First-principles data

compound; space group; system; functional; remark; result; experiment
ferroelectric orthorhombic ZrO2; -; [100] axis strained uniaxially by -1.2%; DFT-PBEsol; -; "E_strain 1.539 meV atom⁻¹; uniaxial stress (tension positive) -3.682 GPa"; -
trigonal Cs4Au6S5; P31m, No. 157; at 2 GPa; DFT-PBEsol; -; atomic volume 28.6 Å^3/atom; Cs4Au6S5 (P31m) at ambient pressure: volume = 32.04 Å³/atom (diffraction)
monoclinic Fe3CoB4; Pm, No. 6; [010] axis strained uniaxially by -1.2%; DFT-PBEsol; -; "unit-cell edge length a 3.944 angstrom; lattice constant b 2.928 angstrom; length of lattice vector c 5.310 angstrom; ρ_calc 7.304 g cm⁻³; mean nearest-neighbor separation 1.945 angstrom; smallest first-neighbour distance of boron 1.787 angstrom"; -
tetragonal MgMnSe2; P-4m2, No. 115; -; PBE+U; -; net spin moment 0.00 μ_B/atom; -
zinc-blende GeC; -; -; GFN1-xTB (tight binding); -; atomic volume 12.4 Å^3/atom; -
orthorhombic V3NbC4; Cmmm, No. 65; -; PET-OMat-S (machine-learned potential); -; ΔEf -0.44 eV atom⁻¹; -
triclinic Y2Sc2InN5; P1, No. 1; ordered, space group P1, 63% unlike pairs; MACE-MPA-0 (machine-learned potential); -; atomic volume 13.1 Å^3/atom; -
Zr2TiSiO8; Cmmm; -; DFT (r2SCAN); -; ΔEf -3.26 eV atom⁻¹; -
6H-SiC; -; ε_biax = -1% in the (0001) plane; DFT-PBEsol; -; (0001) out-of-plane strain 0.216 %; -
Sr3NbRu2O9; Cmmm; -2% biaxial strain in the (001) plane; revPBE; -; net spin moment 0.21 μ_B/atom; -
AlNbO4; P21/c; at 6 GPa; HSE06@PBE; -; calculated energy gap 3.58 eV; -
orthorhombic TlGaPAs; Pmm2, No. 25; (001) in-plane biaxial strain of +1.5%, no out-of-plane cell relaxation; DFT-PBEsol; -; lowest q = 0 optical phonon frequency ν_opt (minus sign if imaginary) 49.80 cm⁻¹; -
orthorhombic NiSi; Pmmn, No. 59; ε_biax = +1.2% in the (001) plane; PET-OMAD-S (machine-learned potential); -; "E_strain 3.015 meV atom⁻¹; average of the two in-plane principal stresses (tension taken as positive) 3.510 GPa"; -
Nb6AlAs; Pm-3; -; MS2; -; calculated energy gap 0.00 eV; -
monoclinic Ta2WCN2; Pm, No. 6; -; optB88-vdW; -; DOS within ~0.2 eV of EF 0.144 states/eV per atom; -
monoclinic FeMn2Pb2O8; P2_1/m, No. 11; -; DFT (r2SCAN); -; net spin moment 0.00 μ_B/atom; -
rhombohedral ordered GaP0.5As0.5; R3m, No. 160; ordered, space group R3m, 12% unlike pairs; DFT-PBE; -; total energy with respect to the R3m configuration with 25% unlike-atom pairs -0.090 meV atom⁻¹; -
MgSnZn2O4; C2/m; at 4 GPa; DFT (r2SCAN); -; atomic volume 11.4 Å^3/atom; -
PbHgSSe; R3m; at 1 GPa; HSE06@PBE; -; calculated Eg^dir 1.217 eV; -
tetragonal ordered Zr0.2Ti0.8N; I4/m, No. 87; -; DFT-PBEsol; -; atomic volume 9.9 Å^3/atom; -
cubic RhSb3; Im-3, No. 204; ε_biax = +2.4% in the (001) plane; revTPSS; -; atomic volume 25.6 Å^3/atom; unstrained RhSb3 (Im-3): volume = 24.59 Å³/atom (diffraction)
GeS2; Pa-3; -; PBE+D3(BJ); -; ΔEf -0.09 eV atom⁻¹; GeS2 (phase not stated): formation enthalpy = -0.4332 eV/atom (298 K)
SnSb2S2Te2; R3m; -2.4% biaxial strain in the (0001) plane; rev-vdW-DF2; -; "unit-cell edge length a 4.061 angstrom; length of lattice vector c 40.30 angstrom; ρ_calc 5.900 g cm⁻³; mean nearest-neighbor separation 2.847 angstrom; smallest first-neighbour distance of sulfur 2.711 angstrom; maximum first-shell bond length around sulfur 3.141 angstrom"; -
rhombohedral Al2B3N5; R3m, No. 160; +3% [0001] uniaxial strain, lateral dimensions fixed; SevenNet-0 (machine-learned potential); -; "E_strain 13.35 meV atom⁻¹; uniaxial stress (tension positive) 17.69 GPa"; -
monoclinic Co2Ni2GeSi3; Pm, No. 6; -; DFT-PBEsol; -; atomic volume 11.9 Å^3/atom; -
cubic perovskite BaRuO3; Pm-3m; -; DFT-PBE; doubtful; net spin moment 0.38 μ_B/atom; saturation moment per atom = 0.16 μB (3C cubic perovskite)
tetragonal HfO2; P4_2/nmc, No. 137; ε_biax = -1% in the (001) plane; DFT-PBEsol; -; (001) out-of-plane strain 0.450 %; -
hexagonal Ta2Nb2CN3; P-6m2, No. 187; -; SevenNet-l3i5 (machine-learned potential); -; bulk modulus K 322 GPa; -
trigonal PbMgSeTe; P3m1, No. 156; -; GLLB-SC; -; calculated energy gap 1.80 eV; -
monoclinic InGa3Al3N7; Cm, No. 8; -; HSE06@PBE; -; calculated energy gap 3.01 eV; -
rhombohedral Sb; -; ε_biax = -1.2% in the (0001) plane; DFT-PBEsol; -; "unit-cell edge length a 4.272 angstrom; length of lattice vector c 11.19 angstrom; ρ_calc 6.857 g cm⁻³; mean nearest-neighbor separation 2.922 angstrom; smallest first-neighbour distance of antimony 2.922 angstrom; maximum first-shell bond length around antimony 3.281 angstrom"; "unstrained Sb (A7, R-3m): a = 4.3, c = 11.24 Å (hexagonal axes); unstrained Sb (rhombohedral, R-3m): density = 6.7 g/cm³ (293 K)"
orthorhombic Co5Pd3Si2Ge2; Pmm2, No. 25; at 4.5 GPa; MACE-MPA-0 (machine-learned potential); -; atomic volume 12.4 Å^3/atom; -